Crystal  Space group  experiment  Method  CBM effective mass [mₑ]
CdGa2S4  Ama2  CdGa2S4 (I-4): electron mass = 0.21 m_e (single crystal, along c, 10 K, analysis of measured exciton spectra)  DFT (r2SCAN)  0.25
double perovskite K2AgSbCl6  -  -  DFT-PBEsol  0.35